With SevenNet-l3i5 (machine-learned potential), we obtain for an iodine dopant on a sulfur site (I_S) in β-CuCNS (space group #186) (1/8 substitution) a substitutional energy of 1.40 eV.

With HSE, we obtain for RbAuCdS2 (space group #54) a computed largest gap near E_F of 2.962 eV and a computed energy separation between the highest filled and lowest empty states of 2.962 eV. Experiment gives RbAuCdS2 (orthorhombic) a band gap of 2.81 eV.

With OFR2, we obtain for NaLiCaMgBr6 (space group #146) a computed energy band gap of 4.56 eV.

Calculations on the (010) surface of In4AlN5 (space group Cm) (5.1 Å film) with GGA-PBEsol yield an ionization energy of 5.12 eV.

Calculations on a bromine dopant on an oxygen site (Br_O) (site 1 of 2) in tavorite FeSO4F (space group #15) (1/16 substitution) with TPSS (remark: not the ground state) yield a total magnetization of the cell of 19 μ_B and a largest on-site spin moment of 4.047 μ_B.

Calculations on La2NSeF (space group #12) with LDA (remark: doubtful: it includes the strain energy of another functional's geometry) yield an E_form of -2.55 eV atom⁻¹.

Calculations on a (0 0 1) slab of RuRh2Pt6 (space group #12) (7.8 Å thick film) with GGA-PBEsol yield a computed energy band gap of 0.00 eV.

With HISS, we obtain for a (10-10) slab of Pt2Pd7 (space group #189) (13.1 Å thick film) (remark: doubtful: it includes the strain energy of another functional's geometry) a surface energy σ of 1.38 J/m².

With HSE, we obtain for a silicon dopant on an aluminum site (Si_Al) in CuAlI4 (space group #82) (1/5 substitution) a substitutional energy of 2.95 eV.

With HISS, we obtain for La2CuAl6Si4 (space group #166) an average DOS within approximately ±0.4 eV of the Fermi level of 0.226 states/eV per atom.

With r2SCAN+D3(BJ), we obtain for Mg substituting for W in 2H-WS2 (space group P63/mmc) (1 in 8) (remark: doubtful) a total magnetization of the cell of 0.312 μ_B and a largest on-site spin moment of 0.065 μ_B.

With rVV10, we obtain for a (1 0 0) slab of CaMnIrGe2 (space group #119) (8.0 Å thick film) (remark: doubtful: it includes the strain energy of another functional's geometry) a surface energy σ of 1.42 J/m².

With GGA-PBEsol, we obtain for a (1 1 0) slab of HfIrSn (space group #216) (4.5 Å thick film) an average DOS within approximately ±0.2 eV of the Fermi level of 1.334 states/eV per atom.

Calculations on a zinc dopant on an indium site (Zn_In) in Fe7InN2 (space group #225) (1/4 substitution) with GGA-PBEsol yield a substitutional energy of -0.73 eV.

With GGA-PBEsol, we obtain for TaRuGe (space group P-6m2) an average DOS within approximately ±0.4 eV of the Fermi level of 0.520 states/eV per atom.

Calculations on a cesium dopant on a barium site (Cs_Ba) in BaMgLaRuO6 (space group #82) (1/4 substitution) with sX-LDA (remark: not the ground state) yield a computed energy separation between the highest filled and lowest empty states of 0.000 eV and a total magnetization of the cell of 11 μ_B.

With r²SCAN, we obtain for CaYPt4In2 (space group #187) an E_form of -0.95 eV atom⁻¹.

Calculations on a (1 1 0) slab of SrPtAs (space group #109) (13.6 Å thick film) with r²SCAN yield an average DOS within approximately ±0.2 eV of the Fermi level of 0.461 states/eV per atom.

With LDA, we obtain for neutral phosphorus on the antimony site (P_Sb) in Sr4SbP2 (space group #122) (28-atom supercell, referenced to the pure elements) (remark: doubtful: it includes the strain energy of another functional's geometry) a defect formation enthalpy ΔH_f of 0.09 eV.

Calculations on Hf2Zn3In (space group Fmmm) with r²SCAN yield an average DOS within approximately ±0.4 eV of the Fermi level of 0.435 states/eV per atom.

With rVV10, we obtain for a tungsten dopant on a molybdenum site (W_Mo) (site 2 of 2) in VMo2TaS8 (space group #25) (1/4 substitution) an average DOS within approximately ±0.4 eV of the Fermi level of 0.540 states/eV per atom.

Calculations on BaSr4Zn (space group P4/mmm) with PET-OMAD-S (machine-learned potential) yield a min. optical phonon freq. at Γ (imag. as negative) of 31.13 cm⁻¹.

Calculations on a (0 1 0) slab of FeTi2Si2 (space group #12) (7.5 Å thick film) with r²SCAN yield a work function φ of 4.40 eV.

With r²SCAN, we obtain for the (10-10) surface of Ru3Co (space group P63/mmc) (4.6 Å film) an average DOS within approximately ±0.2 eV of the Fermi level of 1.520 states/eV per atom.

Calculations on a vanadium dopant on a germanium site in GeS2 (space group #137) (1/8 substitution) with rVV10 yield a total magnetization of the cell of 1 μ_B and a largest on-site spin moment of 0.794 μ_B.

With BEEF-vdW, we obtain for a (1 0 0) slab of Pt3Cu4 (space group #139) (4.1 Å thick film) a work function φ of 5.07 eV.

With r2SCAN+rVV10, we obtain for a (0 1 0) slab of Pb3SSeTe (space group #11) (8.7 Å thick film) an electron affinity (EA) of 3.53 eV.

With HSE, we obtain for the (010) surface of La3PSe2 (space group C2/m) (6.4 Å film) a computed energy band gap of 0.00 eV.

Calculations on a (1 0 0) slab of Ba2Cu2Cd2S5 (space group #12) (6.6 Å thick film) with BEEF-vdW yield a computed minimum vertical band gap of 0.846 eV. In the lab, bulk Ba2Cu2Cd2S5 (C2/m) shows a band gap of 2.21 eV (UV-vis diffuse reflectance).

With r²SCAN, we obtain for a (101) slab of Zr2Ge (~10 Å thick, outermost Ge replaced by Al) a computed energy band gap of 0.00 eV.

With MS0, we obtain for a (1 1 0) slab of Al2AsBi (space group #122) (8.5 Å thick film) an electron affinity (EA) of 3.97 eV.

Calculations on a lanthanum dopant on a molybdenum site (La_Mo) in Cr3Si-type Mo3Si (1/24 substitution) with HSE yield an average DOS within approximately ±0.4 eV of the Fermi level of 0.412 states/eV per atom.